First-principles data

In6WO12 in R-3, -3.6% uniaxial strain along [0001]; DFT-PBEsol; volume 12.2 Å³/atom [experiment: unstrained In6WO12 (R-3): volume = 12.19 Å³/atom (diffraction)]
rhombohedral Ga7N2P2As3 in R3m, no. 160, +1.5% equibiaxial strain in (0001); SCAN+rVV10; volume 19.0 Å³/atom
Sr2Mg2Pt2Si3Ge in C2; DFT-HSE06; volume 19.6 Å³/atom
trigonal ordered Zr0.5Ti0.5S2 in P-3m1, no. 164, -0.75% equibiaxial strain in (0001); rev-vdW-DF2; volume 20.5 Å³/atom